Computed values

| crystal | space group | case | functional | volume per atom [Å³ per atom] | measured |
|---|---|---|---|---|---|
| Bi2TaNbO8 | Pm | +1.5% uniaxial strain along [100] | PET-OMAD-S (machine-learned potential) | 14.1 | - |
| orthorhombic PbGe₃S₂Se₂ | Imm2 | - | rev-vdW-DF2 | 23.5 | - |
| laitakarite (Bi4Se3) | R-3m | -0.8% biaxial strain in the (0001) plane | PBE+D3(BJ) | 29.6 | unstrained Bi4Se3 (R-3m): volume 30.08 Å³/atom (diffraction) |
| monoclinic In₂GaAlN₄ | Cm | - | PET-OMat-S (machine-learned potential) | 13.5 | - |
| monoclinic Au₆In₄SnBi | C2/m | (010) plane strained biaxially by -2.4% | GGA-PBE | 23.0 | - |
| rhombohedral LuYAg₆ | R3̄m | - | SevenNet-l3i5 (machine-learned potential) | 20.6 | - |
| monoclinic Sr₂HfRuO₆ | C2/m | (100) plane strained biaxially by +1% | GGA-PBEsol | 12.9 | - |
| rhombohedral Na₂Cl₃ | R3̄c | - | PET-MAD-S 1.6 (machine-learned potential) | 24.9 | - |
| Ge2SiC | Pmm2 | at 6 GPa | PET-MAD-S 1.6 (machine-learned potential) | 15.9 | - |
| sodalite-type Cd₄Al₆O₁₂S | - | -2% uniaxial deformation along [111] | PET-OMat-S+D3(BJ) (machine-learned potential) | 15.1 | - |
| orthorhombic Rh₄NiGa₂Sb | Pbam | - | GGA-PBE | 14.8 | - |
| LiAsF6 | R-3 | - | r2SCAN+rVV10+SOC | 12.4 | - |
| SiGe | Pmm2 | - | GGA-PBE | 22.0 | - |
| MgCu2-type ZrW₂ | - | - | EAM (force field) | 18.5 | volume 18.51 Å³/atom (diffraction) |
| tetragonal VTaC₂ | I4₁/amd | +2% uniaxial deformation along [100] | GGA-PBEsol | 10.1 | - |
| orthorhombic ordered Hf₀.₇₅Ti₀.₂₅N | Cmmm | (100) plane strained biaxially by +2% | MACE-MPA-0 (machine-learned potential) | 11.5 | - |